## NiZnAs (F4̄3m)
DFT-r2SCAN results
K0: 115 GPa

## SrRu₂P₂ (I4/mmm)
DFT-r2SCAN results
K0: 97 GPa

## Nb₂SiS₆ (P3̄m1)
r2SCAN+rVV10 results
K0: 49 GPa

## Ti₂VOs₃ (P3̄m1)
DFT-r2SCAN results
K0: 276 GPa

## KIr₄Al₃Ge (P4/nmm)
r2SCAN+rVV10 results
K0: 61 GPa

## TlZnRhSe3 (R3m)
DFT-r2SCAN results
K0: 64 GPa

## Ti₃TaC₃Sb₂ (P2₁/m)
DFT-r2SCAN results
K0: 71 GPa

## SrCa3Y2Hf8Cu3Te6 (I4/mmm)
DFT-r2SCAN results
K0: 64 GPa

## BiGaS3 (Pm)
r2SCAN+rVV10 results
K0: 34 GPa

## Sc₄SnSe₃ (I4/mmm)
r2SCAN+rVV10 results
K0: 82 GPa

## Ca₃B₂N₄ (Pm3̄m)
r2SCAN+rVV10 results
K0: 92 GPa

## KBa₂PCl₂ (P6₃/mmc)
r2SCAN+rVV10 results
K0: 27 GPa

## Ba₃Ga₃Ge₂NbO₁₄ (P321)
DFT-PBEsol results
K0: 92 GPa

## Ba₃Y₄O₉ (R32)
DFT-r2SCAN results
K0: 109 GPa

## Ti₃Ni₂Si (Fd3̄m)
DFT-PBEsol results
K0: 175 GPa

## yttrium sesquioxide (Y₂O₃) (R3̄c)
DFT-PBEsol results
K0: 147 GPa
measured: Y2O3 (Ia-3): bulk modulus 146 GPa (powder, equation of state)